{"formula": "BeCu2SiTe4", "sg": "I-4, tetragonal", "xc": "r2SCAN meta-GGA", "cell volume per atom [A^3/atom]": 25.0}
{"formula": "MnCdZnO3", "sg": "P-3m1, trigonal", "xc": "r2SCAN meta-GGA", "remark": "not the ground state", "cell volume per atom [A^3/atom]": 11.2}
{"formula": "Zr3Mn3Co3SiGe2", "sg": "Imm2, orthorhombic", "xc": "HISS", "cell volume per atom [A^3/atom]": 13.1}
{"formula": "Na4Cl3Br", "sg": "Pm-3m, cubic", "xc": "r²SCAN-L", "cell volume per atom [A^3/atom]": 22.3}
{"formula": "LiSc2NbO6", "sg": "R3, rhombohedral", "case": "+4.5% biaxial strain in the (0001) plane", "xc": "DFT-LDA", "cell volume per atom [A^3/atom]": 11.7}
{"formula": "HfTa3Cr8", "sg": "P-4m2", "xc": "DFT (PBEsol)", "cell volume per atom [A^3/atom]": 13.6}
{"formula": "WSiO4", "sg": "I41md, tetragonal", "xc": "r2SCAN meta-GGA", "cell volume per atom [A^3/atom]": 9.4}
{"formula": "carbon disulphide", "sg": "R-3c, rhombohedral", "xc": "r²SCAN+D3(BJ)", "cell volume per atom [A^3/atom]": 26.2}
{"formula": "BaSrAsBr", "sg": "R3m", "xc": "DFT-LDA", "cell volume per atom [A^3/atom]": 33.4}
{"formula": "BaBi2Se4", "sg": "R-3m, rhombohedral", "xc": "r²SCAN+rVV10", "cell volume per atom [A^3/atom]": 30.8}
{"formula": "Ta4WRu3", "sg": "P4/mmm, tetragonal", "xc": "r2SCAN meta-GGA", "cell volume per atom [A^3/atom]": 16.0}
{"formula": "Pb2CGe", "sg": "P3m1, trigonal", "xc": "HSE06 hybrid DFT", "cell volume per atom [A^3/atom]": 24.6}
{"formula": "NaLi2O9", "sg": "Imm2, orthorhombic", "xc": "SevenNet-0 (machine-learned potential)", "remark": "doubtful: it relaxed to a cell whose proportions differ from the given one's by over 8%", "cell volume per atom [A^3/atom]": 11.7}
{"formula": "Cs2LiRhF6", "sg": "P-3m1, trigonal", "xc": "DFT (PBEsol)", "cell volume per atom [A^3/atom]": 17.0}
{"formula": "SrCaNCl", "sg": "R3m, rhombohedral", "xc": "optB86b-vdW+U", "cell volume per atom [A^3/atom]": 20.6}
{"formula": "copper selenophosphate", "sg": "I-42m, tetragonal", "measured": "Cu3PSe4 (Pmn21): volume 20.39 Å³/atom (diffraction)", "xc": "optPBE-vdW", "cell volume per atom [A^3/atom]": 21.6}
{"formula": "Sr2TiNbO6", "sg": "I4/m", "xc": "DFT (PBEsol)", "cell volume per atom [A^3/atom]": 12.4}
{"formula": "MgZnS2", "sg": "I-42d", "case": "+1% uniaxial strain along [110]", "xc": "MS1", "cell volume per atom [A^3/atom]": 21.4}
{"formula": "Tl7InS4", "sg": "P3m1, trigonal", "xc": "DFT (PBEsol)", "remark": "doubtful: it relaxed to a cell whose proportions differ from the given one's by over 8%", "cell volume per atom [A^3/atom]": 28.4}
{"formula": "Cd2Hg2SSe3", "sg": "P3m1, trigonal", "xc": "r2SCAN meta-GGA", "cell volume per atom [A^3/atom]": 28.3}
{"formula": "Cr2Mn", "sg": "Cmcm", "xc": "r2SCAN meta-GGA", "cell volume per atom [A^3/atom]": 11.0}
{"formula": "SrCu2Al9", "sg": "P6/mmm, hexagonal", "xc": "WC", "cell volume per atom [A^3/atom]": 18.2}
{"formula": "CaMgPH", "sg": "R-3m, rhombohedral", "case": "+2% biaxial strain in the (11-20) plane", "xc": "HSE06 hybrid DFT", "cell volume per atom [A^3/atom]": 19.1}
{"formula": "Y3Ru2In", "sg": "P4/mmm, tetragonal", "case": "-1% biaxial strain in the (110) plane", "xc": "SevenNet-l3i5 (machine-learned potential)", "cell volume per atom [A^3/atom]": 22.4}
{"formula": "cubic hafnium dioxide", "sg": "Fm-3m, cubic", "measured": "volume 11.15 Å³/atom (diffraction)", "xc": "DFT-LDA", "cell volume per atom [A^3/atom]": 10.3}
{"formula": "AuAsCO", "sg": "P21/m", "xc": "DFT-LDA", "cell volume per atom [A^3/atom]": 19.4}
{"formula": "In4GaPAs4", "sg": "Imm2, orthorhombic", "case": "-0.8% uniaxial strain along [010]", "xc": "HISS", "cell volume per atom [A^3/atom]": 26.1}
{"formula": "TaNi5", "sg": "P-62m", "xc": "HSE06 hybrid DFT", "cell volume per atom [A^3/atom]": 11.5}
{"formula": "Cd3Sn2ZnO6", "sg": "C2, monoclinic", "xc": "MACE-MPA-0 (machine-learned potential)", "cell volume per atom [A^3/atom]": 18.2}
{"formula": "SrMgAg2Zn2", "sg": "P-3m1", "xc": "AM05", "cell volume per atom [A^3/atom]": 21.2}
{"formula": "Ta2CoRu5", "sg": "I4/mmm, tetragonal", "xc": "HSE06 hybrid DFT", "cell volume per atom [A^3/atom]": 13.9}
{"formula": "CsRbBr2F2", "sg": "I4mm, tetragonal", "case": "at 3 GPa", "xc": "DFT (PBEsol)", "cell volume per atom [A^3/atom]": 25.2}